- MnGeTe3 (Cc): r2SCAN+rVV10 formation energy from the elements -0.18 eV/atom
- monoclinic BaSrNi2O4 (C2/m), transition: Néel: r2SCAN linear response Curie-Weiss temperature from linear response -891 K, energy width of the spin-wave dispersion from a linear-response (LR) calculation 290 meV, spin-wave speed c from linear-response exchange parameters 124.5 km s⁻¹
- tetragonal Mg2AuIn2 (I4/mmm): PBE computed electronic band gap 0.00 eV
- CaFeO2Br (P4mm): r2SCAN+rVV10 maximum on-site magnetic moment 3.60 μ_B, magnetic polarization J 0.00 T, ferromagnetic stabilization energy relative to the lowest competing magnetic order -301 meV per magnetic atom
- NaCl-type holmium(III) nitride: HSE06 (remark: 4f levels left out) computed electronic band gap 0.91 eV; vs experiment: HoN (Fm-3m): smallest direct gap = 1.48 eV (film, optical spectroscopy)
- Tl3FeO6 (Ia-3): r2SCAN mass per unit volume 9.30 g/cc, energy above the lowest-energy combination of other phases 59 meV per atom, crystal binding energy relative to isolated atoms 3.75 eV/atom
- monoclinic magnesium disulfate (C2): HSE06 V/N 12.1 Å³ per atom
- trigonal Na4Si2As2O3 (P321): r2SCAN magnetization M 0.00 μ_B/atom
- orthorhombic BaSrCo2O5 (Pmmm): r2SCAN linear response, mean field mean-field Néel temperature T_N from linear-response theory 1018 K
- monoclinic lithium cyanate (Cm): PBE magnetization M 0.00 μ_B/atom
- orthorhombic Lu7Pt2Sb2 (Imm2): PBE mass per unit volume 10.88 g/cc, crystal binding energy relative to isolated atoms 5.03 eV/atom, DOS at E_F 0.91 per eV per atom
- tetragonal Li2HfCl4F2 (I4/mmm): HSE06 computed electronic band gap 4.30 eV
- monoclinic chromium tetraphosphide (C2/c): PBE formation energy from the elements -0.32 eV/atom
- NaFeCr2O8 (C2/m): r2SCAN V/N 13.3 Å³ per atom
- tetragonal Sr3Os2V2O12 (P4/mmm): the learned potential PET-OMATPES, at its own relaxed structure and not DFT's volume V after geometry optimisation with a machine-learned force field 12.06 Å³ per atom, E_f (MLIP energies, MLIP-relaxed geometries) -2.304 eV/atom, MLIP energy above competing phases (MLIP-relaxed structures) 111 meV per atom
- trigonal tellurium(IV) oxide (P-3): r2SCAN+rVV10 V/N 14.0 Å³ per atom; vs experiment: TeO2 (P41212): volume = 14.66 Å³/atom (diffraction)
- NaNiGaF6 (P-31c): r2SCAN+U mass per unit volume 3.96 g/cc, energy above the lowest-energy combination of other phases 0 meV per atom
- tetragonal Li2Ag2In (P41212): r2SCAN V/N 16.9 Å³ per atom
- ScHfN2Cl (P3m1): r2SCAN+rVV10 mass per unit volume 6.34 g/cc, crystal binding energy relative to isolated atoms 6.48 eV/atom
- hexagonal caesium platinide (P63/mmc): r2SCAN+rVV10 G 9 GPa, Young's modulus 23 GPa
- perovskite BaUS3: r2SCAN magnetization M 0.40 μ_B/atom
- NaAs3O4Cl2 (P1): r2SCANh computed smallest direct gap 4.65 eV, mass per unit volume 3.09 g/cc, energy above the lowest-energy combination of other phases 67 meV per atom
- cinnabar mercury(II) telluride: rev-vdW-DF2 V/N 31.3 Å³ per atom; vs experiment: HgTe (F-43m): volume = 33.50 Å³/atom (diffraction)
- Pb2HgO2Cl2 (C2/m): r2SCAN+rVV10 mass per unit volume 7.92 g/cc, energy above the lowest-energy combination of other phases -50 meV per atom, crystal binding energy relative to isolated atoms 3.39 eV/atom
- tetragonal Rb2CuF6 (I4/mmm): PBE mass per unit volume 3.52 g/cc, energy above the lowest-energy combination of other phases -66 meV per atom, crystal binding energy relative to isolated atoms 3.32 eV/atom
- cubic Cu4Mn3ThO12 (Im-3): r2SCAN formation energy from the elements -1.67 eV/atom
- rhombohedral CsLiGa2Br6 (R3): r2SCAN+rVV10 computed smallest direct gap 3.15 eV
- orthorhombic KFeBr3 (Pnma): r2SCAN+U maximum on-site magnetic moment 3.62 μ_B, magnetic polarization J 0.00 T, ferromagnetic stabilization energy relative to the lowest competing magnetic order -1 meV per magnetic atom; vs experiment: ordered moment = 3.7 μB (for Fe, neutron diffraction)
- cubic NbRh3B (Pm-3m), (1 0 0) facet, terminated at a different atomic plane: r2SCAN (remark: perhaps lowered by a distortion) γ_surf 1.28 J m-2
- Sc2ZrSe4S (C2/m): r2SCAN+rVV10 magnetization M 0.00 μ_B/atom
- tetragonal RbNa3O2 (P4/nmm): the RPA on the volume (on PBEsol's orbitals) RPA equilibrium volume 15.99 Å³ per atom
- CsZn2InTe4 (P2): r2SCAN mass per unit volume 4.52 g/cc, energy above the lowest-energy combination of other phases 91 meV per atom, crystal binding energy relative to isolated atoms 2.55 eV/atom